r2SCAN gives cubic ordered AlSb0.125P0.875 (331) (space group #216) (remark: may be polar) a surface energy per unit area of 1.17 J m⁻². r2SCAN+rVV10 gives rhombohedral SrSiF6 (space group #166) a bulk modulus of 78 GPa. r2SCAN+U with the gap of HSE06, with independent particles gives Ba5Cr5O14 (space group P-3m1) a film k at 193 nm of 0.78 and a 193 nm refractive index (RI) of the film of 2.55. r2SCAN gives tetragonal Ta2Mn (space group #139) a total magnetic moment per atom of 0.00 μB/atom. r2SCAN predicts that tetragonal ordered Hf0.5Zr0.5O2 (102) (space group #115) has a surface energy per unit area of 1.31 J m⁻². HSE06 predicts that rhombohedral InGeS3 (space group #148) has a calculated bandgap energy of 2.24 eV. HSE06 gives NaInSn2 (space group P212121) a κ_L along the highest-κ_L direction (BTE, HSE06, 300 K) of 1.08 W m-1 K-1. Boltzmann equation in r2SCAN gives triclinic Y4Al4O11 (space group #1) a r2SCAN BTE coherent share of κ_lat at 600 K of 22.00 %, a lattice thermal conductivity anisotropy ratio κ_max/κ_min at 600 K (BTE, r2SCAN) of 1.33, a smallest principal value of the lattice thermal conductivity tensor at 600 K from the Boltzmann transport equation with r²SCAN of 3.94 W m-1 K-1, an average phonon linewidth-to-frequency ratio at 600 K from the Boltzmann transport equation with r2SCAN of 3.80 % and an avg. lattice thermal conductivity (LTC) at 600 K with the r2SCAN meta-GGA of 4.67 W m-1 K-1. HSE06 gives orthorhombic SrV2O5 (space group #59) a κ-weighted median phonon MFP (HSE06, BTE, 300 K) of 24.1 nm and a HSE06-BTE ratio of four-phonon to total scattering for heat-conducting modes at T = 300 K of 6.1 %. r2SCAN predicts that tetragonal Ti2WGa (space group #123) has a formation energy from the elements of -0.35 eV/atom. r2SCAN predicts that tetragonal Sr4As2O (001) (space group #139) has an IP of 3.18 eV. r2SCAN+U predicts that monoclinic Ag2CuCoO4 (space group #10) has a bulk modulus of 169 GPa. r2SCAN's bands fitted to HSE06's (with spin-orbit coupling) predicts that tetragonal CdBeSe2 (space group #122) (temperature: 300, bands: hse06, carriers: holes, doping: 19) has an E_g used (HSE06+SOC) of 2.70 eV. r2SCAN gives orthorhombic Sc3Ni2Si3 (space group #63) a cell volume per atom of 15.6 Å^3/atom. Measurements on Sc3Ni2Si3 (Cmcm) find a volume of 15.80 Å³/atom (diffraction). r2SCAN+rVV10 predicts that tetragonal AgInSe2 (211) has a surface energy per unit area of 0.56 J m⁻². PBEsol predicts that Ti2Si (space group I4/mcm) (wavelength: 633, thickness: 10) has a lowest plasma energy ħω_p over all polarisations of 2.61 eV, a second-highest principal plasma energy divided by the highest of 0.66, a R(633 nm) of 55 %, a plasmonic quality factor −ε_1/ε_2 at 633 nm of 0.00, a lightness in CIE L*a*b* colour space of 78 and an a* (redness/greenness) of 3. r2SCAN gives trigonal BiInTeO6 (space group #149) a shear modulus of 55 GPa and an elastic modulus of 145 GPa. the Bethe-Salpeter equation for an X-ray absorption spectrum (on r2SCAN's bands) predicts that trigonal K2Pb2Ge2O7 (space group #147) (remark: at one of O's 2 sites) has a σ_abs at the first O K-edge XAS peak (BSE) of 1.57 Mb. r2SCAN+rVV10 predicts that ScMgSbTe (space group P63mc) has a formation energy from the elements of -1.00 eV/atom. full matrix elements in PBEsol, on HSE06's bands gives cubic CaZrF6 (space group Fm-3m) a μ_p (full-matrix-element calculation) of 0.5 cm² V⁻¹ s⁻¹. r2SCANh gives monoclinic Rb2TeS4 (space group #14) (remark: without LO-TO splitting) a highest phonon wavenumber at q = 0 (without LO–TO splitting) of 514 1/cm. r2SCAN+rVV10 predicts that ZnHPO4·H2O (space group P-1) has a shear modulus of 24 GPa and an elastic modulus of 62 GPa. r2SCAN predicts that tetragonal Fe6RhSi (312) (space group #123) has a work function φ of 4.23 eV. Boltzmann equation in r2SCAN+rVV10 predicts that rhombohedral ordered Mg0.8Cd0.2S (space group #160) has a r2SCAN BTE coherent share of κ_lat at 300 K of 1.10 %, a lattice thermal conductivity anisotropy ratio κ_max/κ_min at 300 K (BTE, r2SCAN) of 3.83, a smallest principal value of the lattice thermal conductivity tensor at 300 K from the Boltzmann transport equation with r²SCAN of 4.55 W m-1 K-1, an average phonon linewidth-to-frequency ratio at 300 K from the Boltzmann transport equation with r2SCAN of 0.87 % and an isotropically averaged lattice contribution to the thermal conductivity at 300 K (vdW-corrected r2SCAN) of 13.1 W m-1 K-1.